Calculated properties

Formula; Space group; Case; Functional; Result; expt.
AlLa₃Te₆; No. 36; -; r2SCAN+rVV10; maximum directional lattice thermal conductivity at 300 K from the Boltzmann transport equation with r2SCAN 1.65 W/(m K); -
CdCu₂SiTe₃S; No. 8; -; r2SCAN; maximum directional lattice thermal conductivity at 300 K from the Boltzmann transport equation with r2SCAN 4.03 W/(m K); -
CaTe; No. 216; -; r2SCAN+rVV10; maximum directional lattice thermal conductivity at 300 K from the Boltzmann transport equation with r2SCAN 2.71 W/(m K); -
La₃PbO₆; No. 148; -; r2SCAN; maximum directional lattice thermal conductivity at 300 K from the Boltzmann transport equation with r2SCAN 2.44 W/(m K); -
beta-Cd₃TeO₆; -; -; r2SCAN; maximum directional lattice thermal conductivity at 300 K from the Boltzmann transport equation with r2SCAN 4.72 W/(m K); -
Cd₂CaO₃; No. 63; -; r2SCAN; maximum directional lattice thermal conductivity at 300 K from the Boltzmann transport equation with r2SCAN 18.88 W/(m K); -
CdMg₂Se₃; No. 36; temperature: 300; r2SCAN; "maximum directional lattice thermal conductivity at 300 K from the Boltzmann transport equation with r2SCAN 6.68 W/(m K); isotopically pure average lattice thermal conductivity at 300 K (r2SCAN, BTE) 6.09 W/(m K); four-phonon scattering rate of heat-carrying phonons normalized to their total rate at 300 K (Boltzmann equation, r2SCAN functional) 14.7 %; cutoff MFP giving half of the total lattice thermal conductivity at 300 K by the BTE with the r2SCAN meta-GGA 128.2 nm; lattice thermal conductivity along the a axis at 300 K from the Boltzmann transport equation with r2SCAN 5.24 W/(m K); lattice contribution to the thermal conductivity along b at 300 K (Boltzmann transport, r2SCAN meta-GGA) 5.76 W/(m K)"; -
ordered InSb₀.₅P₀.₅; No. 122; -; r2SCAN; maximum directional lattice thermal conductivity at 300 K from the Boltzmann transport equation with r2SCAN 14.10 W/(m K); -
MgSnP2; I-42d; -; r2SCAN+rVV10; "maximum directional lattice thermal conductivity at 300 K from the Boltzmann transport equation with r2SCAN 20.27 W/(m K); κ_L enhancement of the isotopically pure crystal over natural abundance at 300 K in r2SCAN with van der Waals interactions 5.5 %"; -
GaBe₂CuTe₄; No. 82; temperature: 300; r2SCAN; "maximum directional lattice thermal conductivity at 300 K from the Boltzmann transport equation with r2SCAN 18.38 W/(m K); isotopically pure average lattice thermal conductivity at 300 K (r2SCAN, BTE) 18.61 W/(m K); four-phonon scattering rate of heat-carrying phonons normalized to their total rate at 300 K (Boltzmann equation, r2SCAN functional) 8.7 %; cutoff MFP giving half of the total lattice thermal conductivity at 300 K by the BTE with the r2SCAN meta-GGA 221.8 nm; lattice thermal conductivity along the a axis at 300 K from the Boltzmann transport equation with r2SCAN 18.38 W/(m K); lattice contribution to the thermal conductivity along b at 300 K (Boltzmann transport, r2SCAN meta-GGA) 18.38 W/(m K)"; -
Sr3Al2N4; Pnna; -; r2SCAN; maximum directional lattice thermal conductivity at 300 K from the Boltzmann transport equation with r2SCAN 5.84 W/(m K); -
ZnTe; F-43m; -; r2SCAN; maximum directional lattice thermal conductivity at 300 K from the Boltzmann transport equation with r2SCAN 19.07 W/(m K); -
melilite-type MgSr₂Si₂O₇; -; -; r2SCAN; maximum directional lattice thermal conductivity at 300 K from the Boltzmann transport equation with r2SCAN 3.17 W/(m K); -
Al₂TeS₂; No. 109; -; r2SCAN; maximum directional lattice thermal conductivity at 300 K from the Boltzmann transport equation with r2SCAN 5.36 W/(m K); -
Al₄CdSb₄S; No. 82; temperature: 300; r2SCAN; "maximum directional lattice thermal conductivity at 300 K from the Boltzmann transport equation with r2SCAN 7.11 W/(m K); isotopically pure average lattice thermal conductivity at 300 K (r2SCAN, BTE) 6.85 W/(m K); four-phonon scattering rate of heat-carrying phonons normalized to their total rate at 300 K (Boltzmann equation, r2SCAN functional) 10.0 %; cutoff MFP giving half of the total lattice thermal conductivity at 300 K by the BTE with the r2SCAN meta-GGA 426.2 nm; lattice thermal conductivity along the a axis at 300 K from the Boltzmann transport equation with r2SCAN 7.11 W/(m K); lattice contribution to the thermal conductivity along b at 300 K (Boltzmann transport, r2SCAN meta-GGA) 7.11 W/(m K)"; -
2H-AlCuO₂; No. 194; -; r2SCAN; maximum directional lattice thermal conductivity at 300 K from the Boltzmann transport equation with r2SCAN 78.49 W/(m K); -
CdAg₂GeTe₂S₂; No. 5; -; r2SCAN; maximum directional lattice thermal conductivity at 300 K from the Boltzmann transport equation with r2SCAN 0.53 W/(m K); -
chalcopyrite AlCuTe₂; -; -; r2SCAN+rVV10; maximum directional lattice thermal conductivity at 300 K from the Boltzmann transport equation with r2SCAN 11.06 W/(m K); -
tetragonal GeO₂; -; temperature: 300; r2SCAN; "maximum directional lattice thermal conductivity at 300 K from the Boltzmann transport equation with r2SCAN 62.24 W/(m K); isotopically pure average lattice thermal conductivity at 300 K (r2SCAN, BTE) 49.36 W/(m K); four-phonon scattering rate of heat-carrying phonons normalized to their total rate at 300 K (Boltzmann equation, r2SCAN functional) 2.4 %; cutoff MFP giving half of the total lattice thermal conductivity at 300 K by the BTE with the r2SCAN meta-GGA 61.9 nm; lattice thermal conductivity along the a axis at 300 K from the Boltzmann transport equation with r2SCAN 39.04 W/(m K); lattice contribution to the thermal conductivity along b at 300 K (Boltzmann transport, r2SCAN meta-GGA) 39.04 W/(m K)"; GeO2 (P42/mnm): thermal conductivity = 52.9 W/(m K) (film, 1100 nm, along c, 300 K, time-domain thermoreflectance)
Zn₂WO₇Se; No. 4; -; r2SCAN; maximum directional lattice thermal conductivity at 300 K from the Boltzmann transport equation with r2SCAN 1.34 W/(m K); -
zincblende ZnSe; No. 216; -; r2SCAN; maximum directional lattice thermal conductivity at 300 K from the Boltzmann transport equation with r2SCAN 19.69 W/(m K); -
Al₂Ge₂O₇; No. 15; -; r2SCAN+rVV10; maximum directional lattice thermal conductivity at 300 K from the Boltzmann transport equation with r2SCAN 12.00 W/(m K); -
AlHg₂CuTe₄; No. 121; temperature: 300, grain: 20; r2SCAN; "maximum directional lattice thermal conductivity at 300 K from the Boltzmann transport equation with r2SCAN 1.76 W/(m K); isotopically pure average lattice thermal conductivity at 300 K (r2SCAN, BTE) 1.53 W/(m K); four-phonon scattering rate of heat-carrying phonons normalized to their total rate at 300 K (Boltzmann equation, r2SCAN functional) 25.8 %; cutoff MFP giving half of the total lattice thermal conductivity at 300 K by the BTE with the r2SCAN meta-GGA 31.7 nm; lattice thermal conductivity along the a axis at 300 K from the Boltzmann transport equation with r2SCAN 1.76 W/(m K); lattice contribution to the thermal conductivity along b at 300 K (Boltzmann transport, r2SCAN meta-GGA) 1.76 W/(m K)"; -
Sr3Ta6Si4O26; P-62m; -; r2SCAN; maximum directional lattice thermal conductivity at 300 K from the Boltzmann transport equation with r2SCAN 2.09 W/(m K); -
Ruddlesden-Popper Sr2TiO4; I4/mmm; -; r2SCAN; maximum directional lattice thermal conductivity at 300 K from the Boltzmann transport equation with r2SCAN 6.57 W/(m K); -
ZnGeAsP; I212121; -; r2SCAN; maximum directional lattice thermal conductivity at 300 K from the Boltzmann transport equation with r2SCAN 23.13 W/(m K); -
CdAg₂SiTe₄; No. 121; -; r2SCAN; maximum directional lattice thermal conductivity at 300 K from the Boltzmann transport equation with r2SCAN 1.04 W/(m K); -
ordered Cd₀.₂₅Zn₀.₇₅S; No. 121; temperature: 300; r2SCAN+rVV10; "maximum directional lattice thermal conductivity at 300 K from the Boltzmann transport equation with r2SCAN 14.25 W/(m K); isotopically pure average lattice thermal conductivity at 300 K (r2SCAN, BTE) 14.25 W/(m K); four-phonon scattering rate of heat-carrying phonons normalized to their total rate at 300 K (Boltzmann equation, r2SCAN functional) 19.7 %; cutoff MFP giving half of the total lattice thermal conductivity at 300 K by the BTE with the r2SCAN meta-GGA 204.0 nm; lattice thermal conductivity along the a axis at 300 K from the Boltzmann transport equation with r2SCAN 14.25 W/(m K); lattice contribution to the thermal conductivity along b at 300 K (Boltzmann transport, r2SCAN meta-GGA) 14.25 W/(m K)"; -
AlSb; No. 216; -; r2SCAN+rVV10; maximum directional lattice thermal conductivity at 300 K from the Boltzmann transport equation with r2SCAN 56.30 W/(m K); -
Lu2Se2S; Immm; -; r2SCAN+rVV10; maximum directional lattice thermal conductivity at 300 K from the Boltzmann transport equation with r2SCAN 10.99 W/(m K); -
AlScCO; No. 186; -; r2SCAN; maximum directional lattice thermal conductivity at 300 K from the Boltzmann transport equation with r2SCAN 27.72 W/(m K); -
GaCu₂BS₄; No. 82; -; r2SCAN; "maximum directional lattice thermal conductivity at 300 K from the Boltzmann transport equation with r2SCAN 7.14 W/(m K); r2SCAN gain in phonon thermal conductivity at 300 K with all elements monoisotopic 1.15 %"; -